First-principles data

1. monoclinic Ge8S3Te5 in #6: DFT-HSE06 calculated largest gap near E_F 0.250 eV, calculated HOMO-LUMO gap 0.250 eV
2. monoclinic Al5As2Sb3 in #8: DD-PBE0 calculated largest gap near E_F 1.520 eV, calculated HOMO-LUMO gap 1.520 eV
3. tetragonal Ga5Al2Sb7 in #119: HISS calculated largest gap near E_F 1.497 eV, calculated HOMO-LUMO gap 1.497 eV
4. tetragonal Na4OI2 in #139: rMS-RPBEl calculated largest gap near E_F 2.949 eV, calculated HOMO-LUMO gap 2.949 eV
5. tetragonal InGaAs2 in #121: DFT-HSE06 calculated largest gap near E_F 0.739 eV, calculated HOMO-LUMO gap 0.739 eV; vs experiment: Ga0.5In0.5As (alloy, F-43m): band gap 0.72 eV (polycrystal, 300 K, direct, n = 5e16 to 2.5e18 cm-3, photoconductivity)
6. orthorhombic KLaTi2O6 in #44, substitutional Ba on the La site, 1 out of 4: N12 (remark: doubtful: the moment doesn't fit the electron count, so bands are partly filled on this k-mesh) calculated largest gap near E_F 1.876 eV, calculated HOMO-LUMO gap 0.000 eV
7. HfO2 in P42/nmc, Te substituting for Hf, 1 in 16: r2SCAN+rVV10 calculated largest gap near E_F 3.815 eV, calculated HOMO-LUMO gap 3.815 eV; vs experiment: undoped HfO2 (phase not stated): band gap 5.68 eV
8. 15R-carborundum, substitutional Pt on the Si site (site 4 of 5), 1 out of 35: DFT-PBEsol (remark: doubtful: the moment doesn't fit the electron count, so bands are partly filled on this k-mesh) calculated largest gap near E_F 0.905 eV, calculated HOMO-LUMO gap 0.000 eV; vs experiment: undoped SiC (15R, R3m): band gap 2.99 eV
9. ThRhSb in F-43m, neutral Th vacancy, 24-atom cell: DFT-HSE06 calculated largest gap near E_F 0.796 eV, calculated HOMO-LUMO gap 0.000 eV
10. Rb2ReBr6 in Fm-3m: DFT-HSE06 (remark: not the ground state; doubtful: a hybrid seldom loses a moment, so this one has probably kept a false state from its start) calculated largest gap near E_F 2.002 eV, calculated HOMO-LUMO gap 2.002 eV, maximum atom-resolved spin moment 0.000 μ_B
11. cubic NaLuRuH6 in #216: r2SCANh calculated largest gap near E_F 3.806 eV, calculated HOMO-LUMO gap 3.806 eV
12. InGaTe3 in P1, neutral In vacancy, 30-atom cell: mBEEF calculated largest gap near E_F 1.093 eV, calculated HOMO-LUMO gap 0.000 eV
13. orthorhombic Cs2PtSSe in #44, substitutional Rb on the Cs site, x_Rb = 12.5%: DFT-HSE06 calculated largest gap near E_F 2.200 eV, calculated HOMO-LUMO gap 2.200 eV
14. monoclinic strontium dialuminate in #15, substitutional H on the O site (site 1 of 4), 1 out of 28: DFT-HSE06 calculated largest gap near E_F 5.832 eV, calculated HOMO-LUMO gap 0.000 eV; vs experiment: SrAl4O7 (C2/c): optical gap 5.11 eV (powder, doped with 15% Dy3+, combustion synthesis, UV absorption)
15. gamma-GaSe in R3m: HSEsol calculated largest gap near E_F 1.504 eV, calculated HOMO-LUMO gap 1.504 eV; vs experiment: band gap 2.0 eV
16. monoclinic FeSb4 in #5: B3LYP+SOC calculated largest gap near E_F 1.256 eV, calculated HOMO-LUMO gap 1.256 eV
17. monoclinic ZrTeSe4 in #10, substitutional Hf on the Zr site, 1 out of 4: DD-PBE0 calculated largest gap near E_F 0.964 eV, calculated HOMO-LUMO gap 0.964 eV
18. Cd5S2Te3 in Imm2, neutral Te vacancy (site 1 of 2), 30-atom cell: DFT-HSE06 calculated largest gap near E_F 1.550 eV, calculated HOMO-LUMO gap 1.550 eV
19. monoclinic MgCdSSe in #6, neutral Se vacancy defect (next to 3 Cd and 1 Mg), 32-atom simulation cell: DD-r2SCANH calculated largest gap near E_F 3.257 eV, calculated HOMO-LUMO gap 3.257 eV
20. orthorhombic Cs2TiP2 in #72, neutral Cs vacancy defect, 30-atom simulation cell: r2SCAN+D3(BJ)-ATM calculated largest gap near E_F 0.687 eV, calculated HOMO-LUMO gap 0.000 eV
21. triclinic Ge6S3SeTe2 in #1: DFT-HSE06 calculated largest gap near E_F 0.399 eV, calculated HOMO-LUMO gap 0.399 eV
22. rhombohedral Ba2AgO6I in #148, neutral Ag vacancy defect, 40-atom simulation cell: r2SCAN+D3(BJ)-ATM calculated largest gap near E_F 1.601 eV, calculated HOMO-LUMO gap 0.000 eV
23. monoclinic Pb4Sn2S3Se3 in #8: r2SCAN+SOC calculated largest gap near E_F 0.239 eV, calculated HOMO-LUMO gap 0.239 eV
24. Ca2AlGeAs in P-1, Pb substituting for As, 1 in 6: r2SCANh calculated largest gap near E_F 0.448 eV, calculated HOMO-LUMO gap 0.448 eV, total spin magnetic moment of the cell 1 μ_B, maximum atom-resolved spin moment 0.232 μ_B
25. monoclinic Zn3Ta2O8 in #15, substitutional Bi on the Zn site (site 1 of 2), 1 out of 6: DFT-PBEsol calculated largest gap near E_F 2.629 eV, calculated HOMO-LUMO gap 0.039 eV; vs experiment: undoped Zn3Ta2O8 (C2/c): band gap 4.5 eV (powder, UV-Vis diffuse reflectance)
26. LiH2SeI in Pmma, neutral H interstitial, 40-atom cell: PBEsol+D3(BJ) calculated largest gap near E_F 2.349 eV, calculated HOMO-LUMO gap 0.618 eV
27. cubic RbKHgTe in #216, substitutional Sr on the K site, 1 out of 8: BLYP+D3 calculated largest gap near E_F 1.645 eV, calculated HOMO-LUMO gap 0.000 eV
28. monoclinic W4S3Se5 in #6, substitutional Ta on the W site (site 3 of 4), x_Ta = 12.5%: GFN1-xTB (tight binding) calculated largest gap near E_F 1.295 eV, calculated HOMO-LUMO gap 0.000 eV
29. Pb4Cd2SnTe7 in Cm, neutral Cd-on-Pb antisite (site 2 of 4), 42-atom cell: DFT-HSE06 calculated largest gap near E_F 0.384 eV, calculated HOMO-LUMO gap 0.384 eV
30. monoclinic NaLa2RuO6 in #14: r2SCAN+D3(BJ) (remark: not the ground state) calculated largest gap near E_F 1.174 eV, calculated HOMO-LUMO gap 1.174 eV
31. minium (trilead tetraoxide), substitutional Cd on the Pb site (6-fold site), 1 out of 12: DFT-PBEsol (remark: doubtful: the moment doesn't fit the electron count, so bands are partly filled on this k-mesh) calculated largest gap near E_F 1.136 eV, calculated HOMO-LUMO gap 0.000 eV; vs experiment: undoped Pb3O4 (P42/mbc): band gap 2.1 eV (powder, optical)
32. RbZn2BO3Cl2 in R32: r2SCAN+D3(BJ) calculated largest gap near E_F 4.362 eV, calculated HOMO-LUMO gap 4.362 eV; vs experiment: optical gap 6.26 eV (UV absorption)